DFT results

Calculations on Ca4GeP [P4/mmm] with r2SCAN+rVV10 yield a D(E) averaged from about 0.4 eV below to about 0.4 eV above E_F of 0.358 states/eV per atom.
With BEEF-vdW, we obtain for LaY2Cu [P4mm] a V/N of 28.7 Å³ per atom.
With HSE06, we obtain for Br3Cl3GeRbSc [No. 1] a calculated band gap of 4.09 eV.
Calculations on BaSr2TiSn2O9 [P3m1] with r2SCAN (remark: doubtful: the cell and its end members may not have kept one structure) yield an enthalpy of mixing ΔH_mix from the P-3m1 end members Ba3TiSn2O9 and Sr3TiSn2O9 of 2.665 meV/atom.
With BLYP, we obtain for Al3BaPd2 [No. 191] (remark: doubtful: it relaxed to a cell whose proportions differ from the given one's by over 8%) a formation energy per atom of -0.68 eV per atom.
Calculations on Sn2TiV5 [No. 115] with r2SCAN yield a V/N of 15.5 Å³ per atom.
With r2SCAN, we obtain for Cu2SOH2 [Pmn21] a conduction-band effective mass of 0.45 m0.
With HSE06, we obtain for MgMoN2 [No. 186] a formation energy per atom of -0.58 eV per atom.
With PBEsol, we obtain for AsGa7Sb6 [No. 160] a bulk elastic modulus of 54 GPa.
Calculations on ordered Sc0.75Al0.25N [No. 65] (-0.5% (001) biaxial strain) with PBEsol yield a strain energy of 0.856 meV/atom and a mean in-plane normal stress in the tension-positive convention of -2.535 GPa.
With PBEsol+D3, we obtain for 6H-SZn [No. 186] a V/N of 19.1 Å³ per atom. In experiments on SZn (8-layer polytype, P63mc), the volume is 19.71 Å³/atom (diffraction).
Calculations on BGaInP3 [No. 156] (+0.5% (0001) biaxial strain) with PBEsol yield a calculated min. direct gap of 0.194 eV.
Calculations on Ga2MgSSeTe2 [No. 1] with PBEsol yield a longitudinal wave velocity of the polycrystalline aggregate of 3.540 km s⁻¹, a polycrystalline shear wave velocity of 1.965 km s⁻¹ and a Debye temperature derived from elastic moduli of 216.3 K.
With PBEsol, we obtain for anti-ThCr2Si2-type BiLa2O2 (-1.6% (001) biaxial strain) a D(E) averaged from about 0.2 eV below to about 0.2 eV above E_F of 0.150 states/eV per atom, a strain energy of 5.075 meV/atom and a mean in-plane normal stress in the tension-positive convention of -2.284 GPa.
With HSE06, we obtain for CdGaIrRh [No. 216] a formation energy per atom of -0.37 eV per atom.
Calculations on CuIrMg4 [No. 97] (P = 10 GPa) with PET-OMAD-S (machine-learned potential) (remark: without LO-TO splitting) yield a highest-frequency Γ mode without LO–TO splitting of 353 1/cm.
Calculations on Cd3ZnTe4 [R3m] with BLYP yield a hole effective mass m_h* harmonically averaged over directions of 0.149 m0.
Calculations on GeIrSr2 [No. 38] with PET-OMAD-S (machine-learned potential) yield a V/N of 27.1 Å³ per atom.
Calculations on La2SnZn [No. 25] with PBEsol (remark: without LO-TO splitting) yield a highest-frequency Γ mode without LO–TO splitting of 157 1/cm.
Calculations on Ga2Se3 [No. 109] with PBEsol (remark: without LO-TO splitting) yield a highest-frequency Γ mode without LO–TO splitting of 301 1/cm.
Calculations on cubic perovskite O3SiSr (uniaxial strain ε = -1.5% along [110]) with r2SCAN yield a V/N of 9.7 Å³ per atom. When unstrained O3SiSr (C2/c) is measured, the volume is 14.87 Å³/atom (293 K, diffraction).
With PBEsol, we obtain for O2SZr3 [No. 194] a V/N of 13.5 Å³ per atom.
Calculations on Ag2AuIn6Ni3 [No. 148] with optB86b-vdW (remark: doubtful: it includes the strain energy of another functional's geometry) yield an enthalpy of mixing ΔH_mix from the P-3m1 end members NiAuIn2 and NiAgIn2 of 0.749 meV/atom.
Calculations on ThTeF2 [Pmmn] (-1.6% uniaxial strain along [001]) with WC yield a calculated min. direct gap of 1.274 eV.
Calculations on TiNi4Cu [F-43m] with HSE06 yield a V/N of 11.6 Å³ per atom.
Calculations on ordered Cd0.75Zn0.25O [No. 215] (+0.5% (110) biaxial strain) with MACE-MPA-0+D3(BJ) (machine-learned potential) (remark: without LO-TO splitting) yield a highest-frequency Γ mode without LO–TO splitting of 487 1/cm.
Calculations on ordered Ta0.5Nb0.5AsP [No. 8] with r2SCAN yield a calculated band gap of 0.00 eV.
Calculations on AgCu2S4Sb [No. 121] with r2SCAN yield an elastic stiffness coefficient c44 of 27.68 GPa, an isotropic Poisson ratio (VRH) of 0.358, a longitudinal wave velocity of the polycrystalline aggregate of 4.520 km s⁻¹, a polycrystalline shear wave velocity of 2.124 km s⁻¹ and a Debye temperature derived from elastic moduli of 258.6 K.
Calculations on ordered Cs0.5K0.5Ga0.5In0.5Cl3 [No. 146] with PBE0 yield a calculated band gap of 3.26 eV.
With MACE-MPA-0 (machine-learned potential), we obtain for Cu2Si [No. 189] a frequency of the lowest Γ-point optical mode (negative values denote imaginary frequencies) of 78.74 1/cm.
Calculations on F6Fr2InNa [No. 225] with r2SCAN+D4+SOC yield a conduction-band effective mass of 0.47 m0.
Calculations on L12 AgPt3 [No. 221] (uniaxial strain ε = -0.8% along [001]) with LAK yield a mean magnitude of the group velocity on the Fermi surface of 4.082 10⁵ m/s, a strain energy of 0.235 meV/atom and a σ_uniaxial (tensile > 0) of -0.617 GPa.